DFT results

Crystal	Space group	Case	Method	Atomic volume [A^3/atom]	experiment
palladium (Pd)	-	+1% uniaxial strain along [111]	GGA-PBEsol	14.6	unstrained Pd (Fm-3m): volume = 14.71 Å³/atom (diffraction)
manganese bismuth (MnBi)	P6₃/mmc, no. 194	-0.75% biaxial strain in the (11-20) plane	PET-OMat-S (machine-learned potential)	23.0	-
Pt2GeSi	Pmma	+2% biaxial strain in the (001) plane	GGA-PBEsol	15.4	-
ordered Ge₀.₅Si₀.₅O₂	I-4, no. 82	-1% uniaxial strain along [001]	PET-OMat-S (machine-learned potential)	15.9	-
CaSi6	Cmcm	-	PET-OMat-S (machine-learned potential)	18.7	-
indium phosphide (InP)	-	-1% uniaxial strain along [111]	PBE+D3(BJ)	25.6	unstrained InP (F-43m): volume = 25.03 Å³/atom (diffraction)
AlN₃Sc₂	Immm, no. 71	-	PET-MAD-S 1.6 (machine-learned potential)	10.3	-
MgSnTe₂	R-3m, no. 166	at 3 GPa	PET-OMAD-S (machine-learned potential)	26.8	-